First-principles data

With MACE-MPA-0 (machine-learned potential), we obtain for MgTaRuIr in F-43m a Hill-averaged shear modulus GH of 102.5 GPa, an E_VRH of 268.0 GPa, an elastic stiffness coefficient c11 of 342.2 GPa, an elastic stiffness coefficient c12 of 176.6 GPa, an elastic stiffness coefficient c44 of 118.2 GPa and a ν_VRH of 0.307.
With MACE-MPA-0 (machine-learned potential), we obtain for tetragonal Mn7CuO8 in No. 123 (on the lattice of Mg7CuO8) a Hill-averaged shear modulus GH of 69.31 GPa, an E_VRH of 191.4 GPa, an elastic stiffness coefficient c11 of 375.9 GPa, an elastic stiffness coefficient c12 of 203.4 GPa, an elastic stiffness coefficient c13 of 219.6 GPa and an elastic stiffness coefficient c33 of 373.1 GPa.
With DFT (PBEsol), we obtain for tetragonal Zr2MnIn in No. 123 (remark: doubtful: differences from other cells or methods may come from unequal k-meshes, smearings or other settings) a Hill-averaged shear modulus GH of 37.40 GPa, an E_VRH of 101.7 GPa and an elastic stiffness coefficient c44 of 31.14 GPa.
With MACE-MPA-0 (machine-learned potential), we obtain for orthorhombic MnAlB in No. 65 a Hill-averaged shear modulus GH of 92.95 GPa, an E_VRH of 239.1 GPa, a ν_VRH of 0.286, a polycrystalline longitudinal elastic wave velocity vl of 8.207 km/s, a vt (polycrystal) of 4.493 km/s and an elastic Debye temperature θD of 667.7 K.
With PET-OMat-S (machine-learned potential), we obtain for cubic VCo2Ga in No. 225 a Hill-averaged shear modulus GH of 111.2 GPa, an E_VRH of 280.9 GPa, an elastic stiffness coefficient c11 of 338.1 GPa, an elastic stiffness coefficient c12 of 128.4 GPa, an elastic stiffness coefficient c44 of 115.5 GPa and a ν_VRH of 0.264.
Calculations on orthorhombic Mg4La2NdPd4 in No. 71 with MACE-MPA-0 (machine-learned potential) yield a Hill-averaged shear modulus GH of 19.23 GPa, an E_VRH of 52.01 GPa, a ν_VRH of 0.352, a polycrystalline longitudinal elastic wave velocity vl of 3.683 km/s, a vt (polycrystal) of 1.758 km/s and an elastic Debye temperature θD of 207.2 K.
With DFT (PBEsol), we obtain for orthorhombic ordered Si0.5Sn0.5 in No. 58 a Hill-averaged shear modulus GH of 38.56 GPa, an E_VRH of 95.96 GPa, a ν_VRH of 0.244, a HV (empirical estimate) of 5.822 GPa and a polycrystalline longitudinal elastic wave velocity vl of 5.000 km/s.
With MACE-MPA-0 (machine-learned potential), we obtain for hexagonal Gd3NiAl3Ge2 in No. 189 a Hill-averaged shear modulus GH of 47.66 GPa, an E_VRH of 119.2 GPa, an elastic stiffness coefficient c11 of 120.1 GPa, an elastic stiffness coefficient c12 of 58.14 GPa, an elastic stiffness coefficient c13 of 50.22 GPa and an elastic stiffness coefficient c33 of 162.8 GPa.
Calculations on CdTiP2O8 in C2/m with MACE-MPA-0 (machine-learned potential) yield a Hill-averaged shear modulus GH of 39.09 GPa, an E_VRH of 95.94 GPa, a ν_VRH of 0.227, a polycrystalline longitudinal elastic wave velocity vl of 5.443 km/s, a vt (polycrystal) of 3.234 km/s and an elastic Debye temperature θD of 453.8 K.
Calculations on monoclinic Mg4AuCu2Al in No. 12 with PET-OMat-S (machine-learned potential) (remark: doubtful) yield a Hill-averaged shear modulus GH of 20.83 GPa, an E_VRH of 56.51 GPa, a ν_VRH of 0.356, a polycrystalline longitudinal elastic wave velocity vl of 4.135 km/s, a vt (polycrystal) of 1.952 km/s and an elastic Debye temperature θD of 254.2 K.
Calculations on Sr2PdPt5Al4 in Cmmm with DFT (r2SCAN) yield a Hill-averaged shear modulus GH of 67.12 GPa, an E_VRH of 172.5 GPa, a ν_VRH of 0.285, a polycrystalline longitudinal elastic wave velocity vl of 4.644 km/s, a vt (polycrystal) of 2.548 km/s and an elastic Debye temperature θD of 321.1 K.
With MACE-MPA-0 (machine-learned potential), we obtain for monoclinic Ba4PtAu in No. 12 a Hill-averaged shear modulus GH of 6.33 GPa, an E_VRH of 15.69 GPa, a ν_VRH of 0.240, a polycrystalline longitudinal elastic wave velocity vl of 1.871 km/s, a vt (polycrystal) of 1.095 km/s and an elastic Debye temperature θD of 98.54 K.
With DFT (PBEsol), we obtain for rhombohedral Cd3Zn2Se4Te in No. 160 a Hill-averaged shear modulus GH of 17.62 GPa, an E_VRH of 47.52 GPa, an elastic stiffness coefficient c11 of 76.90 GPa, an elastic stiffness coefficient c12 of 38.32 GPa, an elastic stiffness coefficient c13 of 36.71 GPa and an elastic stiffness coefficient c33 of 94.16 GPa.
With PET-OMat-S (machine-learned potential), we obtain for monoclinic YbIn2O4 in No. 12 a Hill-averaged shear modulus GH of 39.07 GPa, an E_VRH of 104.4 GPa, a maximum zone-centre phonon frequency ω_max of the modelled cell of 536.5 cm-1, a ν_VRH of 0.337, a polycrystalline longitudinal elastic wave velocity vl of 4.681 km/s and a vt (polycrystal) of 2.323 km/s.
With SevenNet-l3i5 (machine-learned potential), we obtain for Fe5Al2C3 in R-3m a Hill-averaged shear modulus GH of 56.57 GPa, an E_VRH of 153.7 GPa, an elastic stiffness coefficient c11 of 271.6 GPa, an elastic stiffness coefficient c12 of 151.1 GPa, an elastic stiffness coefficient c13 of 149.1 GPa and an elastic stiffness coefficient c33 of 207.2 GPa.
Calculations on tetragonal AgNi in No. 123 with SevenNet-l3i5 (machine-learned potential) yield a Hill-averaged shear modulus GH of 52.31 GPa, an E_VRH of 138.8 GPa, an elastic stiffness coefficient c11 of 218.0 GPa, an elastic stiffness coefficient c12 of 75.46 GPa, an elastic stiffness coefficient c13 of 112.8 GPa and an elastic stiffness coefficient c33 of 162.5 GPa.
With PET-OMAD-S (machine-learned potential), we obtain for cubic AgBC4N4 in No. 215 a Hill-averaged shear modulus GH of 2.44 GPa, an E_VRH of 7.17 GPa, an elastic stiffness coefficient c11 of 42.58 GPa, an elastic stiffness coefficient c12 of 41.83 GPa, an elastic stiffness coefficient c44 of 6.43 GPa and a ν_VRH of 0.472.
Calculations on Ag2MgI4 in Cmmm with vdW-DF2 yield a Hill-averaged shear modulus GH of 10.48 GPa, an E_VRH of 27.94 GPa, a ν_VRH of 0.334, a polycrystalline longitudinal elastic wave velocity vl of 2.874 km/s and a vt (polycrystal) of 1.437 km/s.
With PET-MAD-S 1.6 (machine-learned potential), we obtain for monoclinic Ba3Ag2Sb4 in No. 12 a Hill-averaged shear modulus GH of 17.77 GPa, an E_VRH of 46.31 GPa, a ν_VRH of 0.303, a polycrystalline longitudinal elastic wave velocity vl of 3.192 km/s, a vt (polycrystal) of 1.698 km/s and an elastic Debye temperature θD of 175.5 K.
With PET-OMAD-S (machine-learned potential), we obtain for rhombohedral Sn2Ge5Te7 in No. 166 a Hill-averaged shear modulus GH of 28.82 GPa, an E_VRH of 72.29 GPa, an elastic stiffness coefficient c11 of 84.71 GPa, an elastic stiffness coefficient c12 of 20.32 GPa, an elastic stiffness coefficient c13 of 39.78 GPa and an elastic stiffness coefficient c33 of 72.29 GPa.
With PET-OMat-S (machine-learned potential), we obtain for Na2LiBi3ZrS8 in C2/m a Hill-averaged shear modulus GH of 24.97 GPa, an E_VRH of 61.27 GPa, a ν_VRH of 0.227, a polycrystalline longitudinal elastic wave velocity vl of 3.909 km/s, a vt (polycrystal) of 2.324 km/s and an elastic Debye temperature θD of 263.4 K.
With PET-OMAD-S+D3(BJ) (machine-learned potential), we obtain for tetragonal In5P2AsSb2 in No. 119 a Hill-averaged shear modulus GH of 21.83 GPa, an E_VRH of 58.00 GPa, an elastic stiffness coefficient c11 of 90.07 GPa, an elastic stiffness coefficient c12 of 30.06 GPa, an elastic stiffness coefficient c13 of 48.14 GPa and an elastic stiffness coefficient c33 of 73.67 GPa.
With PET-OMat-S (machine-learned potential), we obtain for tetragonal Rh2ZnAuBi8 in No. 139 a Hill-averaged shear modulus GH of 12.82 GPa, an E_VRH of 35.96 GPa, an elastic stiffness coefficient c11 of 103.3 GPa, an elastic stiffness coefficient c12 of 45.61 GPa, an elastic stiffness coefficient c13 of 43.35 GPa and an elastic stiffness coefficient c33 of 84.25 GPa.
With MACE-MPA-0 (machine-learned potential), we obtain for hexagonal Ru10CuPd in No. 187 a Hill-averaged shear modulus GH of 154.0 GPa, an E_VRH of 392.5 GPa, an elastic stiffness coefficient c11 of 552.3 GPa, an elastic stiffness coefficient c12 of 180.6 GPa, an elastic stiffness coefficient c13 of 166.6 GPa and an elastic stiffness coefficient c33 of 485.8 GPa.
With DFT (r2SCAN), we obtain for CaSnS2 in P4/mmm a Hill-averaged shear modulus GH of 34.07 GPa, an E_VRH of 85.99 GPa, an E − E(P21/m) of -18.31 meV/atom, a ν_VRH of 0.262, a polycrystalline longitudinal elastic wave velocity vl of 5.224 km/s and a vt (polycrystal) of 2.967 km/s.
Calculations on HfTiIr2Co2Ga2 in P-4m2 with PET-OMat-S (machine-learned potential) yield a Hill-averaged shear modulus GH of 53.35 GPa, an E_VRH of 146.4 GPa, an elastic stiffness coefficient c11 of 289.1 GPa, an elastic stiffness coefficient c12 of 101.6 GPa, an elastic stiffness coefficient c13 of 177.2 GPa and an elastic stiffness coefficient c33 of 227.2 GPa.
Calculations on Hf3Pd2Ni2P4 in Pm with MACE-MPA-0 (machine-learned potential) yield a Hill-averaged shear modulus GH of 62.17 GPa, an E_VRH of 162.3 GPa, a ν_VRH of 0.305, a polycrystalline longitudinal elastic wave velocity vl of 4.806 km/s, a vt (polycrystal) of 2.545 km/s and an elastic Debye temperature θD of 339.2 K.
With PET-MAD-S 1.6 (machine-learned potential), we obtain for Sc3VC2P2 in P-3m1 a Hill-averaged shear modulus GH of 83.40 GPa, an E_VRH of 208.8 GPa, an elastic stiffness coefficient c11 of 213.1 GPa, an elastic stiffness coefficient c12 of 94.31 GPa, an elastic stiffness coefficient c13 of 92.89 GPa and an elastic stiffness coefficient c33 of 286.2 GPa.
Calculations on cubic Ti3Al in No. 223 with hybrid DFT (HSE06) yield a Hill-averaged shear modulus GH of 51.76 GPa, an E_VRH of 135.5 GPa, an elastic stiffness coefficient c11 of 180.9 GPa, an elastic stiffness coefficient c12 of 86.49 GPa, an elastic stiffness coefficient c44 of 55.06 GPa and a ν_VRH of 0.309. Measurements on Ti3Al (P63/mmc) find a shear modulus of 59 GPa and a Poisson's ratio of 0.31 (polycrystal, 298 K). Measurements on Ti3Al (phase not stated) find a Young's modulus of 147.2 GPa (polycrystal, 298 K, powder metallurgy, single-phase, Ti-15.2Al, tensile test).
With DFT (r2SCAN), we obtain for orthorhombic Pb3SnS4 in No. 65 a Hill-averaged shear modulus GH of 32.61 GPa, an E_VRH of 82.37 GPa, a ν_VRH of 0.263, a polycrystalline longitudinal elastic wave velocity vl of 3.837 km/s and a vt (polycrystal) of 2.175 km/s.
With PET-OMat-S+D3(BJ) (machine-learned potential), we obtain for BiTe2I4 in P-1 a Hill-averaged shear modulus GH of 5.13 GPa, an E_VRH of 12.99 GPa and a ν_VRH of 0.265.
Calculations on monoclinic AgAuGeO2 in No. 15 with SevenNet-0 (machine-learned potential) (remark: doubtful: it relaxed to a cell whose proportions differ from the given one's by over 8%) yield a Hill-averaged shear modulus GH of 9.52 GPa, an E_VRH of 26.36 GPa, a ν_VRH of 0.385, a polycrystalline longitudinal elastic wave velocity vl of 2.486 km/s, a vt (polycrystal) of 1.077 km/s and an elastic Debye temperature θD of 142.1 K.